First-principles data

thallium tantalum sulfide TlTaS$_3$ (Pnma) by HSE06 → calculated E$_g$ (direct) 0.94 eV, calculated E$_g$ (with SOC) 0.93 eV; vs expt.: optical gap = 0.78 eV (at an unstated temperature), band gap = 0.78 eV (chain structure of edge-sharing double octahedra, powder, optical measurement)
neodymium manganese oxide NdMnO$_4$ (I4$_1$/amd) by r²SCAN → density ρ 5.11 g/cc, decomposition energy (negative if stable) -32 meV atom⁻¹
strontium orthostannate(110) surface (P4$_2$/ncm) by r²SCAN → surface energy 1.1 J m-2
rock-salt barium oxide (Fm$\bar{3}$m) by a calculation of effective masses (r2SCAN on HSE06's structure, without spin-orbit coupling) → m*$_{DOS}$,e 1.18 mₑ, m*$_{DOS}$,h 3.76 mₑ, average effective mass of holes 1.03 mₑ, smallest vertical gap to the next band up among states near the conduction band edge 4.16 eV, smallest principal value of the conduction-band effective mass tensor 0.51 mₑ, heaviest principal electron mass 0.51 mₑ; vs expt.: BaO (phase not stated): electron mass = 0.86 m_e (500 to 700 K, polaron, Hall mobility)
cubic ruthenium tetroxide by r²SCAN → bulk modulus 10 GPa
Rb2Se5 (P212121) by r2SCAN+rVV10 → density ρ 4.29 g/cc, decomposition energy (negative if stable) -13 meV atom⁻¹, cohesive energy (E$_{coh}$) 2.88 eV per atom
Ag2SiS3 (P21/c) by HSE06 → calculated band gap E$_g$ 2.5 eV
CdHgOSe (Pca2$_1$) by HSEsol → average volume per atom 21 Å3/atom
Ca2AgAl (Cmcm), (001) surface, slab: large by r²SCAN → E$_{ad}$ of F using r²SCAN -3.105 eV
bismuth titanium niobium oxide BiTiNbO$_6$ (Pna2$_1$) by r2SCAN+U → average volume per atom 12 Å3/atom
yttrium zirconium manganese germanide YZrMn$_4$Ge$_4$ (P4/mmm) by r²SCAN → heat of formation -0.5 eV per atom
Sc3PtCu2 (P-3m1) by r2SCAN, from the Fermi surface → mean intraband plasma frequency 4.19 eV
CoSb2-type iridium pernitride, interstitial hydrogen (H$_{\mathrm{i}}$) by the study of a defect in HSE06 (with r2SCAN's lattice and size correction) → donor ionisation energy E$_C$ − E$_D$ calculated with HSE06 0.32 eV, deepest defect transition level measured from the nearer of the VBM and CBM (HSE06) 0.32 eV, H⁺ interstitial formation energy at the valence band edge with respect to gas-phase H$_2$ (HSE06 hybrid functional) 1.70 eV
paralstonite barium calcium carbonate by r²SCAN → electronic part of the relative permittivity at the r²SCAN level 2.69
strontium mercury zinc sulfide Sr$_8$Hg$_7$ZnS$_{16}$ (P$\bar{1}$) by HSEsol → magnetic moment 0.0 μB/atom
titanium telluride Ti$_7$Te (Fm$\bar{3}$m) by r²SCAN → shear modulus of elasticity 40 GPa, E 108 GPa
Cu3Al20S32 (P-43m), no spin by r²SCAN → average volume per atom 18 Å3/atom
CaGeLa$_2$O$_6$ (P2$_1$/c) by r²SCAN → average volume per atom 13 Å3/atom
intermetallic Ba$_2$ZnGa (P2$_1$/m) by r²SCAN → bulk modulus 24 GPa
iron aluminum silicide Fe$_3$AlSi$_2$ (P4/mmm) by r²SCAN → shear modulus of elasticity 154 GPa, E 383 GPa
BiSc6S4 (Cmcm), (130) surface by r2SCAN+rVV10 → work function 3.1 eV
copper beryllium gallium telluride CuBe$_2$GaTe$_4$ (I$\bar{4}$2m) by r²SCAN → average volume per atom 25 Å3/atom
bismuth oxyselenide (I4/mmm) by r²SCAN → CB to CB+1 separation ΔE at the CBM k-point 3.85 eV, minimum VB1–VB2 splitting over states near the VBM 0.22 eV, m$_h$* along the lightest direction 0.46 mₑ, largest principal effective mass of holes 26.4 mₑ, splitting between the spin-up and spin-down valence band maxima 0.00 eV, VB1–VB2 splitting at the VBM 0.27 eV; vs expt.: hole mass = 2.41 m_e (single crystal, longitudinal, ARPES)
cesium lithium cadmium telluride CsLiCdTe$_2$ (I$\bar{4}$m2) by the study of doping limits (r2SCAN, against HSE06's band edges) → n-type doping limit (E$_{CBM}$ − E$_F$) 0.452 eV, p-type pinning level E$_{pin}$ − E$_{VBM}$ 0.18 eV